Calculated properties

formula, symmetry, case, theory, remark, result, measured
Mg2CdZnO4, P4/mmm, -0.5% biaxial strain in the (100) plane, WC, -, mean atomic volume 11 A^3/atom, -
Al2 B4 N3 P3, #38, -, rev-vdW-DF2, -, mean atomic volume 14 A^3/atom, -
Zr2SSe3, P3m1, -, vdW-DF-cx, -, mean atomic volume 24 A^3/atom, -
Al2AsP, P-4m2, -, GFN1-xTB (tight binding), without LO-TO splitting, highest phonon wavenumber at q = 0 (without LO–TO splitting) 389 1/cm, -
Al1 B1 N2, #156, -, vdW-DF, doubtful, electron effective mass 0.47 mₑ, -
Bi1 Ga1 Ge1 Te4, #119, -, DFT (PBE), doubtful, density of electronic states g(E) within roughly 0.2 eV on either side of the Fermi level 0.357 states/eV per atom, -
magnesium hafnium hydride MgHfH3, #63, -, PW91, -, density of electronic states g(E) within roughly 0.2 eV on either side of the Fermi level 0.240 states/eV per atom, -
zirconium titanate, #12, -, HSE03, -, calculated minimum direct energy gap 4.858 eV, "ZrTiO4 (alloy, Pbcn): band gap 3.65 eV (diffuse reflectance at room temperature)"
Gd2SnGe6, C2/m, -, PBE+U, -, highest spin moment of any atom 6.930 Bohr magnetons, -
antifluorite disodium sulfide, #225, (001) plane strained biaxially by +0.8%, DFT-LDA, -, mean atomic volume 22 A^3/atom, unstrained Na2S (Fm-3m): volume 23.39 Å³/atom (diffraction)
As1 O8 P1 Sb2, #5, -, PBE0@PBE, -, calculated band gap 5.4 eV, -
intermetallic TaNb3Co12, #25, -, SevenNet-0 (machine-learned potential), without LO-TO splitting, highest phonon wavenumber at q = 0 (without LO–TO splitting) 235 1/cm, -
intermetallic TaNbRu2Co2, #44, -, DFT (PBEsol), -, formation enthalpy -0.1 eV atom⁻¹, -
Bi1 Sb1 Se3, #160, -, PET-OMAD-S+D3(BJ) (machine-learned potential), -, lowest optical phonon frequency at Γ (imaginary shown as negative) 52.03 1/cm, -
gallium(II) selenide, -, "2D slab, isotropic in-plane strain of +1.2%", DFT (PBE), -, ionization energy 5.8 eV, -
Al2 As3 Ga2 P1, #115, (001) plane strained biaxially by -1%, HSE06@PBE, -, calculated minimum direct energy gap 1.962 eV, -